Experimentally, ZrP (Fm-3m) at ambient pressure has a volume of 18.30 Å³/atom (diffraction). DFT-r2SCAN gives rock-salt ZrP (at a pressure of 2.5 GPa) a mean atomic volume of 18.2 A^3/atom.

PET-OMat-S (machine-learned potential) gives BiGaAl2Sb4 [P-4m2] (remark: without LO-TO splitting) a highest-frequency Γ mode without LO–TO splitting of 300 cm⁻¹.

DFT-PBEsol predicts that rhombohedral AgNO₃ [R3c, No. 161] (+2% strain along [0001], no Poisson relaxation) has a calculated bandgap energy of 1.55 eV.

PET-OMAD-S (machine-learned potential) gives tetragonal TiSF₂ [P4/mmm, No. 123] a compression modulus of 98 GPa.